Crystal & Space group & System & experiment & Method & Remark & Result \\
\hline
C$_{20}$H$_{19}$NO$_4$ & P-1 & -1.2% equibiaxial strain in (010) & - & rVV10 & doubtful & hole effective mass m$_h$* harmonically averaged over directions 4.234 mₑ \\
urea (CH$_4$N$_2$O) & P-42$_1$m & - & optical gap 6.18 eV (optical data) & rVV10 & - & calculated minimum vertical band gap 4.693 eV \\
W$_2$Co$_3$Cu & R-3m & cell parameters taken from Nb$_2$Co$_3$Cu & - & DFT-LDA & - & electronic DOS in a window of about ±0.2 eV centered on the Fermi energy 1.554 states/eV per atom; largest local magnetic moment (spin contribution) 0.000 μB \\
Hg$_5$ZnS$_4$TeSe & Pm & - & - & MN12-SX & doubtful: the k-points may have missed a band edge, or a crossing of bands & calculated band gap 0.21 eV \\
SiO$_2$ & P2$_1$2$_1$2$_1$ & - & - & r2SCAN meta-GGA & - & hole effective mass m$_h$* harmonically averaged over directions 1.819 mₑ \\
Nb$_3$MoSe$_2$Te$_6$ & P3m1 & uniaxial [1-100] strain of -1.5%, laterally clamped & - & rev-vdW-DF2 & - & electronic DOS in a window of about ±0.4 eV centered on the Fermi energy 0.691 states/eV per atom; elastic strain energy 2.019 meV per atom; stress along the uniaxial loading direction (positive for tension) -1.482 GPa \\
Bi$_2$Se$_3$ & P-42$_1$c & - & - & r2SCAN meta-GGA & - & lowest photon energy hν with α ≥ 10 μm⁻¹ 1.739 eV; reflectance at 589 nm 47.32 %; index of refraction at 589 nm 4.454; index of refraction at 193 nm 0.899; extinction coefficient at 193 nm 1.528 \\
BaScGeF & P4/nmm & - & - & SevenNet-0 (machine-learned potential) & - & G$_{VRH}$ 20.28 GPa; Young's modulus (Voigt–Reuss–Hill average) 54.33 GPa; elastic stiffness c11 79.33 GPa; elastic stiffness c12 47.89 GPa; elastic stiffness c13 47.71 GPa; elastic stiffness c33 66.11 GPa \\
SrMg2O3 & Immm & on the lattice of BaMg2O3 & - & mBJ & - & calculated minimum vertical band gap 4.944 eV \\
Ga3B3As4Sb2 & P3m1 & -3.6% biaxial strain in the (0001) plane & - & r2SCAN meta-GGA & - & a 3.675 Å; c-axis length 19.32 Å; mass per unit volume 5.768 g cm⁻³; ⟨d$_{NN}$⟩ 2.250 Å; maximum first-shell bond length around antimony 2.518 Å; strain along the (0001) plane normal 1.966 % \\
orthorhombic LaLuO$_3$ & - & -2.4% equibiaxial strain in (100) & LaLuO3 (Pnma): optical gap 5.6 eV (at an unstated temperature, on a single crystal) & DFT (PBEsol) & - & calculated minimum vertical band gap 4.071 eV \\
Li3PO4 & P-43m & - & Li3PO4 (Pnma): volume 9.85 Å³/atom (diffraction) & MS0 & - & V/N 9.3 Å³/atom \\